DFT results

Crystal & Space group & System & Functional & Remark & Result & experimental value \\
\hline
Ga$_{5}$NSb$_{4}$ & Cm & - & DFT-r2SCAN & - & formation energy -0.10 eV/atom & - \\
Al$_{2}$As$_{2}$BiIn & P3m1 & on the lattice of InAl2As2Sb & SevenNet-0 (machine-learned potential) & without LO-TO splitting & highest zone-center phonon frequency 343 cm-1 & - \\
Se$_{2}$SnTa & P-6m2 & -2.25% uniaxial strain along [1-100] & MACE-MPA-0 (machine-learned potential) & - & energy relative to the unstrained cell 3.793 meV/atom; uniaxial stress, positive in tension -2.219 GPa & - \\
SrSiN2 & I-42d & - & DFT-HSE06 & - & theoretical smallest direct gap 4.824 eV & SrSiN2 (P21/c): band gap = 4.2 eV (powder, diffuse reflectance) \\